1. Ca2GeSe4Sn (P2/m), -2.25% biaxial strain in the (001) plane: DD-PBE0 calculated band-gap energy 1.54 eV
2. α-OPb (P4/nmm), -1.5% biaxial strain in the (110) plane: rVV10 calculated band-gap energy 1.09 eV; vs measured: unstrained OPb (tetragonal alpha-OPb (litharge), P4/nmm): band gap 1.8 eV (single crystal, reflectivity)
3. Pt2Se5TeZr (Cm): rVV10 calculated band-gap energy 0.15 eV
4. MgMoN2 (P6_3/mmc), -1.5% biaxial strain in the (10-10) plane: DSH calculated band-gap energy 1.25 eV
5. Cl4MgNa2 (Cmmm): HSE06 calculated band-gap energy 6.67 eV
6. CdHgS3SeZn2 (Pm), -2.4% biaxial strain in the (001) plane: evGW0@r2SCAN calculated band-gap energy 1.63 eV
7. gamma′-NNi4, +2.4% biaxial strain in the (001) plane: HSE06 calculated band-gap energy 0.00 eV
8. Al2GaN3 (P6_3mc), +0.5% biaxial strain in the (0001) plane: PBEsol+D3 calculated band-gap energy 3.27 eV; vs measured: Al2GaN3 (alloy, P63mc): band gap 4.87 eV (film, optical transmittance and reflectance)